DFT results

DFT (r2SCAN) gives the (121) surface of Cu4Ag (I4/m) (remark: on (121), next to Cu) a r2SCAN H2O* dissociation barrier of 1.17 eV, a r2SCAN E_act for surface dissociation of H2O (gas-phase initial state) of 0.85 eV, an adsorption energy ΔE_ads of H2O dissociated into neighboring fragments, calculated with r2SCAN of -0.56 eV and a r2SCAN transition-state energy for H2O dissociation of 0.851 eV.

r2SCAN+U predicts that monoclinic As2 Mo1 O8 Ra1 (#12) has a formation enthalpy of -2.01 eV/atom.

hybrid DFT (HSE06) gives orthorhombic O4 Pb1 Te1 (#60) a computed Eg^dir of 3.42 eV and a computed band gap including spin-orbit coupling of 3.24 eV.

PBE0 gives cubic F6 Hf1 Zn1 (#225) a formation enthalpy of -3.43 eV/atom.

r2SCAN+rVV10 predicts that rhombohedral Gd1 H1 S2 (#166) has a bulk elastic modulus of 34 GPa.

DFT (r2SCAN) predicts that orthorhombic Ca1 O4 Yb2 (#62) has a density of 8.08 g cm⁻³, a formation energy with respect to competing phases of 40 meV/atom and a cohesive energy of 5.86 eV/atom. As measured, Ca1 O4 Yb2 (Pnma) has a density of 7.97 g/cm³ (CaFe2O4 type, X-ray density, X-ray diffraction).

DFT (r2SCAN) predicts that the (201) surface plane of monoclinic O2 Sc1 (#12) has a surface formation energy of 1.07 J/m^2.

derived from HSE06, and from a hydrogen-like model (on r2SCAN+rVV10's band mass), and from the study of a defect (r2SCAN+rVV10, against HSE06's band edges) gives P replacing Se in 2H-WSe2 (#194) a formation energy of the ionized P dopant with the Fermi level at the valence band maximum of 1.30 eV.

DFT (r2SCAN) predicts that orthorhombic Mn1 N12 Zr23 (#25) (spin polarization neglected) has a V/N of 15.8 A^3/atom.

r2SCAN+rVV10 predicts that rhombohedral Pt1 Te1 (#166) has a density of 11.69 g cm⁻³, a formation energy with respect to competing phases of -8 meV/atom, a cohesive energy of 4.68 eV/atom and a DOS at the Fermi level of 0.44 per eV per atom.

RPBE gives the (210) surface of ZrMnGe (Pnma) a RPBE adsorption energy of H of -0.84 eV, an OH adsorption energy (RPBE) of -1.37 eV and an E_ads(H) − E_ads(OH) (RPBE) of 0.53 eV.

DFT (r2SCAN) gives monoclinic Ca1 K2 O10 P2 W1 (#5) a net magnetization of 0.00 μ_B/atom.

DFT (r2SCAN) predicts that the (110) surface plane of tetragonal Pd8 Se1 (#139) has a work function φ of 4.81 eV.

DFT (r2SCAN) predicts that tetragonal Al4 Mo2 Zr1 (#139) has a net magnetization of 0.00 μ_B/atom.

r2SCANh gives Ge23O44(PO4) (C2) a formation enthalpy of -1.77 eV/atom.

the study of doping limits (r2SCAN+rVV10, against HSE06's band edges) gives Ge4Se9 (Pca21) an n-type pinning energy below the CBM of 0.16 eV and a VBM-referenced Fermi energy at the hole-doping limit of 0.09 eV.

r2SCAN+rVV10 gives orthorhombic Ga1 S3 Y1 (#63) a computed band gap Eg of 1.11 eV.

DFT (r2SCAN) predicts that the (11-20) surface plane of trigonal Ni2 Si2 Zn1 (#164) (spin polarization neglected) has a surface formation energy of 1.32 J/m^2.

r2SCAN+U gives beta-NaFeO2 a net magnetization of 0.00 μ_B/atom. As measured, NaFeO2 (R-3m) has a saturation moment per atom of 1.25 μB (in a saturating field, pulsed-field magnetization to 25 T).

DFT (r2SCAN) predicts that tetragonal Ge2 Nb1 Zr2 (#127) has a net magnetization of 0.00 μ_B/atom.

DFT (r2SCAN) gives orthorhombic Cu3 Th2 (#63) a density of 10.52 g cm⁻³, a formation energy with respect to competing phases of 11 meV/atom, a cohesive energy of 4.86 eV/atom and a DOS at the Fermi level of 0.83 per eV per atom.

DFT (r2SCAN) gives trigonal Co2 Ga3 (#164) an average vacancy-set energy of 0.60 eV.

DFT (r2SCAN) predicts that the (0001) surface of CaBiO3 (R3) (remark: may be polar) has a surface formation energy of 0.85 J/m^2.

r2SCANh predicts that monoclinic Ge1 O16 S16 Zn31 (#5) has a computed band gap Eg of 1.73 eV.

hybrid DFT (HSE06) gives tetragonal Ge2 Mg1 P4 Zn1 (#82) a computed band gap Eg of 2.03 eV.

DFT (r2SCAN) gives Hf5Ge3 (P63/mcm) an elongation of the Wulff shape of 1, a Wulff shape flatness of 1.1, a largest {hkl} Wulff area fraction of 34 %, an average surface energy γ_avg of the Wulff particle of 1.921 J/m^2, an energy of formation for a particle 5 nanometres in size of -0.451 eV/atom and a sphericity of the equilibrium crystal shape of 0.96.

DFT (r2SCAN) gives the (01-18) surface plane of rhombohedral Al1 Ge1 O2 (#166) a surface formation energy of 0.81 J/m^2.

DFT (PBEsol) predicts that tetragonal Co1 Ga3 Ge1 Ho1 (#107) (remark: 4f moments left out) has a net magnetization of 0.00 μ_B/atom.

DFT (r2SCAN) gives cubic Ag4 Cd1 Sm1 (#216) a density of 9.52 g cm⁻³, a formation energy with respect to competing phases of -6 meV/atom and a DOS at the Fermi level of 0.48 per eV per atom.

DFT (r2SCAN) gives the (101) surface of BaRh3Si2 (Imma) a work function φ of 2.89 eV.

DFT (r2SCAN) predicts that MnCo5 (P-62m) has a formation enthalpy of 0.09 eV/atom.

the study of adsorption in BEEF-vdW (on RPBE's structures) predicts that the (01-12) surface plane of rhombohedral Mg5 N8 Ta3 (#166) has a σ_BEEF-vdW(ΔE_ads(O)) of 0.41 eV.